Computed values

According to r2SCAN+rVV10, NbAlInTe$_{5}$ in #2 (remark: the magnetic order is undecided) has a magnetic moment per atom of 0.12 μ_B/atom.
At the HSE level, Sn$_{2}$ZrO$_{4}$ in #14 shows a theoretical smallest direct band-gap energy E$_{g}$,dir of 2.59 eV and a theoretical band gap including spin-orbit coupling of 2.53 eV.
At the r2SCAN+U level, Cr$_{2}$La$_{2}$O$_{5}$ in #84 shows a modulus of rigidity of 55 GPa and a Young's modulus E of 145 GPa.
At the r²SCAN level, In$_{3}$O$_{5}$ in #1 shows a mean atomic volume of 13.2 Å³/atom.
At the r²SCAN level, SnCo$_{2}$Sc in #139 shows a mean atomic volume of 15.0 Å³/atom. Experimentally, SnCo2Sc (Fm-3m) has a volume of 14.81 Å³/atom (diffraction).
According to r²SCAN, FeAl3N4 in P-42m has a net magnetic moment per magnetic atom with unconstrained spin directions of 0.24 μ_B.
At the r2SCAN, with a whole hole level, α-AlLiH$_{4}$ in #14 (element: Al, hole: whole) shows an energy of the first inflection in the aluminum K-edge XANES in the full core-hole (FCH) approximation of 1562.3 eV, a full-core-hole first-peak position in Al 1s XAS of 1562.7 eV, a cross-section σ at the first aluminum K-edge NEXAFS peak with a full 1s hole of 0.450 Mb and a position of the most intense feature in the aluminum K-edge spectrum calculated with a full 1s hole of 1562.7 eV.
At the r2SCAN+rVV10 level, InPtS$_{4}$ in #147 shows a formation energy of -0.50 eV per atom.
At the r²SCAN level, the (10-11) surface of LiBa2Al(BF4)2F6 in R3 shows a specific surface energy of 0.41 J/m².
At the GGA-PBEsol level, In$_{2}$IrCo$_{3}$Ti$_{2}$ in #224 shows a bulk modulus B$_{0}$ of 191 GPa.
According to r2SCAN+rVV10, HfGeAs$_{2}$ in #129 has a formation energy of -0.53 eV per atom.
At the r²SCAN level, MnCu4Sn in F-43m shows a bulk modulus B$_{0}$ of 126 GPa.
According to HSE, K$_{3}$MnGa$_{2}$O$_{10}$H$_{4}$ in #1 has a theoretical smallest direct band-gap energy E$_{g}$,dir of 2.07 eV and a theoretical band gap including spin-orbit coupling of 1.97 eV.
At the r2SCAN+rVV10 level, IrSe$_{2}$ in #14 (spin-paired calculation) shows a mean atomic volume of 21.1 Å³/atom. Measurements on IrSe2 (Pnma) find a volume of 19.35 Å³/atom (diffraction).
According to r²SCAN, Nb6Mn6ZnGaSi4 in Pmm2 has a site magnetic moment (max.) of 3.31 μ_B, a μ$_{0M}$ of 0.74 T, a magnitude of the spin polarisation P at the Fermi energy of 46 % and a ferromagnetic stabilization energy relative to the lowest competing magnetic order of 27 meV per magnetic atom.
At the r²SCAN level, Al$_{8}$Fe$_{4}$La in #139 shows a modulus of rigidity of 80 GPa and a Young's modulus E of 192 GPa.
At the r²SCAN level, In$_{4}$B in #12 shows a mean atomic volume of 22.7 Å³/atom.
At the r²SCAN level, modified-fluorite RuO$_{2}$ shows a theoretical bandgap of 0.00 eV. As measured, RuO2 (rutile, P42/mnm) has a band gap of 0 eV (metallic, no gap).
At the r²SCAN level, WY$_{3}$N$_{5}$ in #11 shows a magnetic moment per atom of 0.00 μ_B/atom.
At the HSE level, Li$_{2}$KCs$_{2}$I$_{5}$ in #62 shows a theoretical smallest direct band-gap energy E$_{g}$,dir of 4.66 eV and a theoretical band gap including spin-orbit coupling of 4.43 eV.
At the r²SCAN level, ScLaSr$_{2}$O$_{5}$ in #123 shows a calculated density of 5.18 g/cm3, an E$_{hull}$ (compound itself excluded from the hull) of 102 meV per atom and a cohesive energy (E$_{coh}$) of 6.21 eV per atom.
According to AFQMC on cohesion (against r2SCAN), AuCuS in #63 has a ΔE$_{coh}$ (AFQMC − DFT) of -0.09 eV per atom.
According to r²SCAN, AgNa$_{2}$O$_{2}$ in #71 has a site magnetic moment (max.) of 0.37 μ_B, a μ$_{0M}$ of 0.00 T and a ferromagnetic stabilization energy relative to the lowest competing magnetic order of -15 meV per magnetic atom.
At the r2SCAN+U level, MoLiO$_{2}$ in #166 shows a modulus of rigidity of 44 GPa and a Young's modulus E of 116 GPa.